BiInSTe2, sheet
functional: DFT-PBE
calculated smallest valence-to-conduction band gap at the same k-point: 0.979 eV

B1 AlN, ε = +2% along [111], all other strain components zero
functional: PBE+D3
calculated smallest valence-to-conduction band gap at the same k-point: 5.245 eV
expt.: AlN (F-43m): smallest direct gap = 5.93 eV (film, spectroscopic ellipsometry)

CdTe2Zn (space group P3m1), biaxially strained by +1.5% in the (0001) plane
functional: DFT-HSE06
calculated smallest valence-to-conduction band gap at the same k-point: 1.659 eV

high quartz (O2Si), biaxially strained by -0.8% in the (10-10) plane
functional: HSE06@PBE
calculated smallest valence-to-conduction band gap at the same k-point: 7.621 eV
expt.: unstrained O2Si (P42/mnm): optical gap = 8.75 eV (single crystal, 290 K, optical absorption threshold)

B3GaN2P2 (space group P3m1)
functional: HSE06@PBE
calculated smallest valence-to-conduction band gap at the same k-point: 1.075 eV

MgMoO6Pb2 (space group I4/m)
functional: DFT (LDA)
calculated smallest valence-to-conduction band gap at the same k-point: 2.101 eV

Ag3Bi2S6Sb (space group P-3m1)
functional: HSE06+D3(BJ)
remark: doubtful
calculated smallest valence-to-conduction band gap at the same k-point: 1.446 eV

O5Se2Y2Zr2 (space group I4/mmm), under 4 GPa
functional: DFT-PBEsol
calculated smallest valence-to-conduction band gap at the same k-point: 1.403 eV